compound  symmetry  system  experiment  functional  remark  result
trigonal Al3InN4  P3m1, trigonal  under 6 GPa pressure  -  PBE  -  direction-averaged optical dielectric constant 5.213
tetragonal In2Pd3LiMg2  P-4m2, tetragonal  -  -  PBEsol  -  cell volume per atom 16.8 Å3/atom
tetragonal SnHfPb2O6  I4/m, tetragonal  under 8 GPa pressure  -  PBEsol  -  calculated energy band gap 2.26 eV
tetragonal MoZrS5  I4mm, tetragonal  -  -  PET-MAD-S 1.6 (machine-learned potential)  -  lowest optical phonon frequency at Γ (imaginary shown as negative) -61.93 cm-1
monoclinic ZnP2O6  Cc, monoclinic  under biaxial strain of +1% in the (001) plane  ZnP2O6 (Cc): a = 7.635, b = 7.608, c = 16.335 Å (single crystal, 293 K, single-crystal X-ray diffraction, on the paper's own axes); unstrained ZnP2O6 (amorphous): density 2.88 g/cm³ (melt-quenched glass)  PBEsol  -  unit-cell edge length a 7.757 angstrom; cell length b 7.741 angstrom; unit cell dimension c 16.36 angstrom; ρ 3.022 g cm⁻³; mean nearest-neighbor separation 1.564 angstrom; minimum first-shell distance around O 1.490 angstrom
Hf2NbVGa12  P4mm  -  -  PBE  -  calculated band gap on the k-point mesh, which may exceed the true gap (0 if below 0.1 eV) 0.00 eV
hexagonal GaTe  P6_3/mmc, hexagonal  -  -  optB86b-vdW  -  DOS near E_F (about ±0.2 eV) 0.019 states/eV per atom
rhombohedral Bi2Pt2YGd  R3m, rhombohedral  -  -  PET-OMat-S (machine-learned potential)  -  lowest optical phonon frequency at Γ (imaginary shown as negative) 55.26 cm-1
tetragonal Sn4SSe3  P4/mmm, tetragonal  -  -  PBEsol  -  cell volume per atom 25.6 Å3/atom
monoclinic NiPt7GeSi7  Pm, monoclinic  -  -  PBE  -  DOS near E_F (about ±0.4 eV) 0.279 states/eV per atom
cubic SnMg4SiO8  F-43m, cubic  -  -  rigid-ion Morse (force field)  -  bulk modulus B_0 149 GPa
Ba2CoSi2O7  P-421m  no spin  Ba2CoSi2O7 (P-421m): volume 14.85 Å³/atom (293 K, diffraction)  PBEsol  -  cell volume per atom 15.1 Å3/atom
tetragonal InBN2  P-4m2, tetragonal  -  -  revTPSS  -  calculated energy band gap 0.57 eV
ScTi6Nb  P-6m2  -  -  PBE  doubtful: it includes the strain energy of another functional's geometry  formation energy 0.07 eV atom⁻¹
monoclinic In2ScBN4  Pm, monoclinic  -  -  HSE06  -  calculated energy band gap 1.80 eV
trigonal Mg2YbSb2  P-3m1, trigonal  biaxially strained by +1.5% in the (0001) plane, cell otherwise fixed  -  PBEsol  -  mean nearest-neighbor separation 2.943 angstrom; minimum first-shell distance around Mg 2.870 angstrom; distance from magnesium to the furthest atom in its first coordination sphere 2.926 angstrom
monoclinic GaInSc4N6  Pm, monoclinic  -  -  RPBE  -  calculated energy band gap 1.09 eV
monoclinic SnHfF8  P2, monoclinic  -  -  PET-MAD-S 1.6+D3(BJ) (machine-learned potential)  without LO-TO splitting  ω_max(Γ) 561 cm-1
NbMoS4  P-3m1  -  -  MACE-MPA-0 (machine-learned potential)  doubtful: it includes the strain energy of another functional's geometry  formation energy -0.91 eV atom⁻¹
tetragonal NiCo2Ir  P4/mmm, tetragonal  -  -  PET-OMat-S (machine-learned potential)  not the ground state  G_H 112.5 GPa; aggregate Young's modulus Y (VRH) 271.7 GPa; C11 343.0 GPa; C12 35.28 GPa; C13 108.8 GPa; C33 208.9 GPa
orthorhombic GaInHgSe4  Aem2, orthorhombic  -  -  PBEsol  -  cell volume per atom 26.5 Å3/atom
Ti3CuAl2  P2/m  +1% biaxial strain in the (001) plane  -  EAM (force field)  -  strain-induced change in total energy 1.721 meV/atom; mean in-plane stress σ_∥ (positive = tensile) 1.632 GPa
monoclinic GaK3P2  C2/c, monoclinic  -  -  PET-OMat-S (machine-learned potential)  -  formation energy -0.39 eV atom⁻¹
hexagonal HfSe  P-6m2, hexagonal  lattice fixed to that of HfS  -  PBEsol  -  lowest optical phonon frequency at Γ (imaginary shown as negative) 265.5 cm-1
RbKDy2S4  C2/m  -3% biaxial strain in the (001) plane, other dimensions held  -  PBE  -  net magnetic moment μ 1.25 μB/atom
Zr3Co3Ge2Si  P-6  -  -  PBE  doubtful  net magnetic moment μ 0.08 μB/atom
trigonal AlGaN2  P3m1, trigonal  under biaxial strain of +0.5% in the (0001) plane  -  SevenNet-l3i5 (machine-learned potential)  -  cell volume per atom 11.2 Å3/atom
monoclinic TaLi5O5  C2/m, monoclinic  +1.6% strain applied along the [100] axis  -  rSCAN  doubtful  hole effective mass m_h* harmonically averaged over directions 1.836 m_0
rhombohedral Sn2CuAu  R-3, rhombohedral  under biaxial strain of -1% in the (0001) plane  -  PBE+D3(BJ)  -  DOS near E_F (about ±0.4 eV) 0.317 states/eV per atom
Li13Sn5  P-3m1  -0.8% uniaxial strain along [1-100]  -  PET-OMAD-S (machine-learned potential)  -  strain-induced change in total energy 0.184 meV/atom; uniaxial stress σ (positive in tension) -0.418 GPa
tetragonal HfGe5N8  I-4, tetragonal  -  -  PBE  -  cell volume per atom 12.4 Å3/atom
hexagonal Co3Hf3GeSi2  P-62m, hexagonal  -  -  r2SCAN  -  DOS near E_F (about ±0.2 eV) 0.487 states/eV per atom; spin polarisation in the vicinity of the Fermi level 9.29 %; largest local spin magnetic moment μ_spin 0.617 μ_B